Computed values

When CdZnW2O8 (P2) (+2% uniaxial strain along [010]) is calculated with HSE06@PBE, the computed band gap is 4.66 eV.
We ran GGA-PBE on In₄CuAg₃ (#25) ((001)-plane biaxial strain: +0.75%) and found that its computed band gap is 0.00 eV.
When Ga₄PN₃ (#215) is calculated with r²SCAN (remark: doubtful: the gap is so narrow that the bands may be crossed or inverted), the computed band gap is 0.13 eV.
We ran r²SCAN on Ni₃SO₆ (#146) (remark: not the ground state) and found that its computed band gap is 1.61 eV.
When klockmannite CuSe (#194) ([0001] axis strained uniaxially by -2%) is calculated with PBE+D4, the computed band gap is 0.00 eV.
When SiO₂ (#182) (P = 4 GPa) is calculated with PBEsol+D3(BJ), the computed band gap is 5.81 eV. Experiment gives SiO2 (phase not stated) at ambient pressure a band gap of 9.0 eV (indirect).
When BaBrI (P3m1) is calculated with GW (G0W0@LDA), the computed band gap is 5.69 eV. When BaBrI (Pnma) is measured, the optical gap is 5.3 eV (78 K).
When Pd₂SbHg (#225) is calculated with r²SCAN, the computed band gap is 0.00 eV.
We ran r²SCAN+rVV10 on BiAg₄ (#68) (P = 1 GPa) and found that its computed band gap is 0.00 eV.
When Mo4Se5S3 (Cm) is calculated with LDA, the computed band gap is 0.81 eV.
We ran PBE+D3(BJ) on anti-K2NiF4-type Sr₄Sb₂O (+2.25% [100]/[001] shear strain) and found that its computed band gap is 0.92 eV.
When β-Li₃PO₄ is calculated with HSE06@PBE, the computed band gap is 7.70 eV. Experiment gives Li3PO4 (γ, Pnma) a band gap of 8.0 eV (single crystal).
We ran HSE06@PBE on InNaI₂O₆ (#7) ((001)-plane biaxial strain: -1.5%) and found that its computed band gap is 1.61 eV.
We ran HSE06@PBE on GaIn₃Se₃S (#156) and found that its computed band gap is 1.06 eV.
We ran GGA-PBEsol on NiFeV₆ (#200) and found that its computed band gap is 0.00 eV.
We ran GGA-PBEsol on cubic Sc₂O₃ (#206) (+3.38% [001]/[110] shear strain) and found that its computed band gap is 3.79 eV. When unstrained Sc2O3 (Ia-3) is measured, the band gap is 6.0 eV (approximate).